Task: estimate the HSE06 result for the Mg-Cd-Sc-Ag compound MgCdSc3Ag in I4/mmm (-2% isotropic strain within the (110) plane).
Answer: cell volume per atom 21 Å³ per atom

Q: What does r2SCAN give for Al3HfC3Si in R3m?
A: The cell volume per atom is 12 Å³ per atom.

Q: What does PBEsol+D3(BJ) give for Al2SeSCl2 in Pm?
A: The cell volume per atom is 23 Å³ per atom.

Q: What does PBEsol give for the Cu-In compound CuIn5 in P4/mmm (-4.5% isotropic strain within the (100) plane)?
A: The cell volume per atom is 22 Å³ per atom.

Q: What does GAM give for KGeBi in P63mc?
A: The cell volume per atom is 38 Å³ per atom.

Q: What does r2SCAN+SOC give for TiTaGe2Si2 in F222?
A: The cell volume per atom is 15 Å³ per atom.

Task: estimate the r2SCAN result for ordered Sn0.5Si0.5N in Ima2 (under 10 GPa pressure).
Answer: cell volume per atom 12 Å³ per atom

Q: What does PBEsol give for LaMn2Ge2N in Cmmm?
A: The cell volume per atom is 15 Å³ per atom.

Task: estimate the PET-MAD-S 1.6 (machine-learned potential) result for the barium lanthanum niobium oxide Ba2LaNbO6 in C2/m (uniaxial strain ∥ [010]: -3%).
Answer: cell volume per atom 16 Å³ per atom
When unstrained Ba2LaNbO6 (C2/m) is measured, the volume is 16.10 Å³/atom (diffraction).

Task: estimate the MACE-MPA-0 (machine-learned potential) result for MoSn3S6Se2 in C2/m (at 1 GPa).
Answer: cell volume per atom 24 Å³ per atom

Q: What does MACE-MPA-0 (machine-learned potential) give for TaK3SeTe3 in R3m?
A: The cell volume per atom is 40 Å³ per atom.

Q: What does PET-OMAD-S (machine-learned potential) give for the lead cadmium tin sulfide Pb2CdSn3S6 in C2/m (uniaxial strain ∥ [100]: -1%)?
A: The cell volume per atom is 24 Å³ per atom.

Q: What does OFR2 give for the V-Cr-Fe compound V2CrFe in Fm-3m?
A: The cell volume per atom is 12 Å³ per atom.

Q: What does EAM (force field) give for the Ti-Co compound TiCo5 in F-43m (+1.5% isotropic strain within the (001) plane)?
A: The cell volume per atom is 13 Å³ per atom.

Task: estimate the PBEsol result for HgCd7SeTe7 in Pmm2.
Answer: cell volume per atom 34 Å³ per atom

Q: What does BEEF-vdW give for Hf6P3Se4S2 in C2/m?
A: The cell volume per atom is 23 Å³ per atom.

Task: estimate the PET-OMat-S (machine-learned potential) result for the strontium tin telluride Sr3SnTe4 in Pmm2 (uniaxial strain ∥ [001]: +2%).
Answer: cell volume per atom 37 Å³ per atom

Q: What does r2SCAN give for the Sc-Zr-Cd compound Sc4ZrCd5 in P4/mmm?
A: The cell volume per atom is 22 Å³ per atom.

Task: estimate the PET-OMat-S (machine-learned potential) result for the Lu-Zn-Ni compound Lu2ZnNi2 in Immm (uniaxial strain ∥ [100]: -3%).
Answer: cell volume per atom 17 Å³ per atom

Q: What does MACE-MPA-0 (machine-learned potential) give for the Hf-Fe compound Hf5Fe in C2/m (uniaxial strain ∥ [001]: +1.5%)?
A: The cell volume per atom is 20 Å³ per atom.

Task: estimate the MACE-MPA-0 (machine-learned potential) result for the lanthanum lutetium tantalum oxide LaLu2TaO7 in Cmcm.
Answer: cell volume per atom 14 Å³ per atom

Q: What does PET-OMAD-S (machine-learned potential) give for LuYC3N6 in Cm?
A: The cell volume per atom is 12 Å³ per atom.

Q: What does PBEsol give for the vanadium oxide V6O in P-31m?
A: The cell volume per atom is 12 Å³ per atom.

Q: What does SevenNet-0 (machine-learned potential) give for the lanthanum iridium oxide La4IrO7 in C2/m (uniaxial strain ∥ [010]: -3%)?
A: The cell volume per atom is 16 Å³ per atom.